Simulation summary

Within GGA-PBEsol, MgZn3O4 (Cm) (-2.4% biaxial strain in the (100) plane) is found to have a volume of 12 Å³ per atom.

4H-carbon (-0.8% uniaxial deformation along [0001]) was studied in Tersoff (force field), where its volume equals 6 Å³ per atom. When unstrained C (Fd-3m) is measured, the volume is 5.67 Å³/atom (293 K, diffraction).

Within GGA-PBE, omega-titanium is found to have a volume of 17 Å³ per atom. When Ti (P63/mmc) is measured, the volume is 17.66 Å³/atom (diffraction).

Within GGA-PBEsol, Mg3STe2 (P-3m1) is found to have a volume of 23 Å³ per atom.

Hg6SSe5 (Cm) was studied in GGA-PBE, where its volume equals 30 Å³ per atom.

chromium nitride (CrN) (I4/mmm) was studied in CHGNet 0.3.0 (machine-learned potential), where its volume equals 9 Å³ per atom. Measurements on CrN (Fm-3m) find a volume of 8.92 Å³/atom (diffraction).

Within r²SCAN, Pt2VSi3 (Pmc21) (under biaxial strain of +2.4% in the (001) plane) is found to have a volume of 15 Å³ per atom.

alpha-quartz silica (under biaxial strain of +1% in the (0001) plane) was studied in PET-OMAD-S+D3(BJ) (machine-learned potential), where its volume equals 13 Å³ per atom. As measured, unstrained SiO2 (P3221) has a volume of 12.54 Å³/atom (diffraction).

Within PET-OMat-S+D3(BJ) (machine-learned potential), Si6GeSn5 (P3m1) (under biaxial strain of -1% in the (0001) plane) is found to have a volume of 26 Å³ per atom.

dinickel silicide (Ni2Si) (Fm-3m) was studied in GGA-PBE, where its volume equals 13 Å³ per atom. Experimentally, Ni2Si (P63/mmc) has a volume of 10.51 Å³/atom (diffraction).

Within GGA-PBEsol, CdPbSeTe (R3m) (at 3 GPa) is found to have a volume of 26 Å³ per atom.

ordered Ba0.5Ca0.5HfO3 (P4mm) was studied in GGA-PBE, where its volume equals 14 Å³ per atom.

Within r²SCAN, bcc platinum is found to have a volume of 16 Å³ per atom. Experiment gives Pt (Fm-3m) a volume of 15.09 Å³/atom (diffraction).

Within GGA-PBEsol, Ba2SbTaO6 (P4/mmm) is found to have a volume of 15 Å³ per atom.

cubic lead zirconate was studied in WC, where its volume equals 14 Å³ per atom. When PbZrO3 (Pbam) is measured, the volume is 14.25 Å³/atom (300 K, diffraction).

Within GGA-PBE, rock-salt lanthanum monosulfide (Fm-3m) is found to have a volume of 25 Å³ per atom. Experimentally, it has a volume of 24.24 Å³/atom (diffraction).

Within PET-MAD-S 1.6 (machine-learned potential), BaHfInSi2 (Cmmm) is found to have a volume of 24 Å³ per atom.

Ti2PtNiSi4 (Pm) was studied in GGA-PBE, where its volume equals 15 Å³ per atom.

rock-salt yttrium arsenide (Fm-3m) was studied in GGA-PBEsol, where its volume equals 24 Å³ per atom. As measured, it has a volume of 24.21 Å³/atom (diffraction).

ordered Sn0.125Si0.875C (R3m) was studied in PET-MAD-S 1.6 (machine-learned potential), where its volume equals 11 Å³ per atom.

ordered Hf0.75Ti0.25O2 (P-4m2) was studied in PET-MAD-S 1.6+D3(BJ) (machine-learned potential), where its volume equals 11 Å³ per atom.

Within LDA, VSTe (P-3m1) (remark: doubtful) is found to have a volume of 20 Å³ per atom.

B2NP (P3m1) was studied in r²SCAN, where its volume equals 9 Å³ per atom.

rock-salt lithium bromide (Fm-3m) was studied in PBE+D3, where its volume equals 20 Å³ per atom. Experimentally, LiBr (Fm-3m) has a volume of 20.81 Å³/atom (diffraction).